At the rev-vdW-DF2 level, a free-standing 2D crystal of 2H epsilon-GaSe (2L) shows an IP of 5.60 eV. Experiment gives GaSe (P-6m2) an ionisation energy of 5.4 eV (ultraviolet photoemission in ultrahigh vacuum).